Calculated properties

| Compound | Symmetry | System | Functional | Remark | Result | experiment |
|---|---|---|---|---|---|---|
| cubic Cu3OCl | P2_13 | - | r2SCAN+rVV10 | - | formation energy -0.31 eV/atom | - |
| tetragonal Ag5Bi4Se4S5(001) | I4/mmm | - | r2SCAN+rVV10 | - | surface energy 0.44 J/m2 | - |
| AlCrVO7 | P-1 | - | DFT (r2SCAN) | - | bulk modulus 107 GPa | - |
| monoclinic Ag2Cd2InV3O12(100) | Cc | - | DFT (r2SCAN) | may be polar | surface energy 0.72 J/m2 | - |
| rhombohedral Bi3S4 | R-3m | - | r2SCAN+rVV10 | - | formation energy -0.32 eV/atom | - |
| tetragonal Mg2GeTe4 | I-4 | - | r2SCAN+rVV10 | - | shear modulus 15 GPa; Young's modulus 38 GPa | - |
| ZnIn2As2Te | P3m1 | - | r2SCAN+rVV10 | - | computed band gap 0.21 eV | - |
| triclinic Cs8Zn11GeS16 | P1 | - | hybrid DFT (HSE06) | - | computed band gap 2.82 eV | - |
| Sc2ZrO | Cmmm | - | DFT (r2SCAN) | - | net magnetic moment 0.00 μB/atom | - |
| orthorhombic Pd3AuS4 | Pmmm | - | DFT (r2SCAN) | - | formation energy -0.35 eV/atom | - |
| monoclinic NaAgGeS3 | Cc | - | r2SCAN+rVV10 | - | net magnetic moment 0.00 μB/atom | - |
| orthorhombic Nd2Se2S | Pnma | - | hybrid DFT (HSE06) | 4f levels left out | computed least direct gap 1.17 eV; computed band gap with spin-orbit coupling 1.06 eV | - |
| trigonal SbSeCl | P321 | - | r2SCAN+D4 | - | bulk modulus 12 GPa | - |
| tetragonal Fe4B6O13 | I-42m | - | a learned potential, on slabs that it relaxed and DFT didn't | - | mean surface energy of the equilibrium shape, from slabs that a learned potential relaxed and DFT didn't 1.28 J/m²; share of the equilibrium shape on its main form of face, from slabs that a learned potential relaxed and DFT didn't 35 %; flatness of the equilibrium shape, from slabs that a learned potential relaxed and DFT didn't 1.02; elongation of the equilibrium shape, from slabs that a learned potential relaxed and DFT didn't 1; sphericity of the equilibrium shape, from slabs that a learned potential relaxed and DFT didn't 0.98 | - |
| orthorhombic Si2(CN2)N2 | Aea2 | - | DD-r2SCANH | - | computed band gap 7.23 eV | - |
| Ti3Ge2C2 | P-3m1 | - | DFT (r2SCAN) | - | volume 13.2 Å³/atom | - |
| CaInB3O7 | Cmme | - | hybrid DFT (HSE06) | - | volume 9.4 Å³/atom | - |
| monoclinic Cu2Ga4O7 | C2/m | - | r2SCAN+U+rVV10 | - | net magnetic moment 0.00 μB/atom | - |
| K4LaBi3S8 | R-3m | - | r2SCAN+rVV10 | - | bulk modulus 48 GPa | - |
| tetragonal Cs2Ba4CuZn4Ge4Si25 | I-4 | - | DFT (r2SCAN) | - | energy above competing phases 24 meV/atom; states at Fermi level 0.27 per eV per atom | - |
| rhombohedral Zr3PS4 | R-3m | - | DFT (PBEsol) | - | net magnetic moment 0.00 μB/atom | - |
| Cu17AlP9 | I-4m2 | (100) surface | DFT (r2SCAN) | - | work function 4.86 eV | - |
| monoclinic terbium digermanate | C2/m | neutral missing oxygen atom (VO) | DFT (r2SCAN) | 4f moments left out | change of the net moment by a vacancy 0.00 μB | - |
| CaNi5Pt42 | P-6m2 | - | DFT (r2SCAN) | - | density 19.58 g/cm³; cohesive energy 5.59 eV/atom; states at Fermi level 1.26 per eV per atom | - |
| tetragonal ZrBi3 | I4/mcm | - | r2SCAN+D4 | - | density 10.31 g/cm³; energy above competing phases 143 meV/atom; states at Fermi level 0.54 per eV per atom | - |
| LiBa4B3N6 | Im-3m | - | r2SCAN+rVV10 | - | density 4.67 g/cm³; energy above competing phases 18 meV/atom; cohesive energy 5.38 eV/atom | density 4.564 g/cm³ (cubic, X-ray density) |
| rhombohedral InSnI3 | R-3 | hydrogen in an interstitial position (H_{i}) | the study of a defect (r2SCAN+rVV10, against HSE06's band edges) | - | defect's formation energy in mid-gap, under the growth that favours it 0.94 eV | - |
| monoclinic hafnium diantimonide | C2/m | - | DFT (r2SCAN) | - | volume 24.6 Å³/atom | HfSb2 (Pnnm): volume 24.00 Å³/atom (diffraction) |
| K2Zr3N4Te | P4/nmm | - | DFT (r2SCAN) | - | formation energy -1.45 eV/atom | - |
| orthorhombic NaGeB3 | Amm2 | - | DFT (r2SCAN) | - | electronic permittivity by r2SCAN 8.62 | - |
| tetragonal manganous oxide | I-4m2 | - | r2SCAN+U | - | computed band gap 0.91 eV | MnO (Fm-3m): band gap 3.6 eV (298 K) |
| orthorhombic dicesium oxalate | Pbam | - | hybrid DFT (HSE06) | - | computed least direct gap 4.95 eV; computed band gap with spin-orbit coupling 4.86 eV | - |